Calculated properties

DFT-r2SCAN run on LiCaP (Pnma) finished: computed band gap = 1.66 eV
DFT-HSE06 run on Mg2ZnTeS2 (Cmc21) finished: computed band gap = 3.47 eV
DD-RSH-CAM with spin-orbit coupling run on Mg5CdS6 (P31m) finished: computed band gap = 5.04 eV
DFT-r2SCAN run on Y4PtS2 (Cmcm) finished: computed band gap = 0.00 eV
DFT-HSE06 run on Ca3GeBr2 (C2/m) finished: computed band gap = 0.92 eV
DFT-r2SCAN run on ReGa26As27 (F-43m) finished: computed band gap = 0.41 eV
DD-r²SCANH with spin-orbit coupling run on orthorhombic silicon diarsenide finished: computed band gap = 1.66 eV
DFT-r2SCAN run on BaAg3Cd2 (P6/mmm) finished: computed band gap = 0.00 eV
GW (G₀W₀@HSE06) run on InSnTe (R-3m), start: HSE06 finished: computed band gap = 0.30 eV
DFT-HSE06 run on CaZn7O8 (P3m1) finished: computed band gap = 2.84 eV
DFT-HSE06 run on AgHg2InTe4 (I-42m) finished: computed band gap = 0.47 eV
HSEsol run on calcite-type zinc carbonate finished: computed band gap = 5.81 eV
r²SCAN+U run on Cu32Cd15CoO64 (P1) finished: computed band gap = 0.55 eV
DFT-HSE06 run on Cu2HgSiSe3S (Pmn2_1) finished: computed band gap = 1.21 eV
DFT-HSE06 run on CuC4NH3I (P-1) finished: computed band gap = 1.92 eV [observed: band gap 2.28 eV (powder, diffuse reflectance)]
HSE06 with spin-orbit coupling run on Cd4Te3S (Pmm2) finished: computed band gap = 1.14 eV
DFT-HSE06 run on CsCd2Cl5 (Cmcm) finished: computed band gap = 4.25 eV
r²SCANh run on Ba8Ca8La8Bi7NbO48 (C2/m) finished: computed band gap = 3.65 eV
DFT-r2SCAN run on Li8TaNb7O24 (R3) finished: computed band gap = 4.01 eV
r²SCAN+rVV10 run on HgTeI (C2/m) finished: computed band gap = 0.88 eV
DFT-HSE06 run on CuSi2Sb3 (Cc) finished: computed band gap = 0.09 eV
DFT-HSE06 run on LiCdAsO4 (Cmcm) finished: computed band gap = 4.00 eV
DFT-HSE06 run on HgIn2Se3 (Pmma) finished: computed band gap = 1.18 eV
DFT-r2SCAN run on Sr3LaO4 (C2/m) finished: computed band gap = 0.00 eV
DFT-HSE06 run on ZnInAsTe (Pca2_1) finished: computed band gap = 1.22 eV
an optimally tuned hybrid with spin-orbit coupling run on CuMg2InTe4 (I-42m) finished: computed band gap = 1.98 eV
HSE06+D3 run on AgGaSeS (Cc) finished: computed band gap = 1.92 eV [observed: AgGaSeS (alloy, I-42d): band gap 2.33 eV (nanostructure, UV-vis absorption edge extrapolation)]
evGW0 run on Rb4SiS4 (P4_2/nmc) finished: computed band gap = 5.15 eV
DFT-HSE06 run on Y16Bi15RuO48 (P1) finished: computed band gap = 2.42 eV
DFT-HSE06 run on Mg4Te3Se (P-43m) finished: computed band gap = 3.00 eV
DFT-HSE06 run on matteuccite (NaHSO4·H2O) finished: computed band gap = 7.58 eV
r²SCAN0 run on tribarium silicate (Ba3SiO5) (I4/mcm) finished: computed band gap = 6.04 eV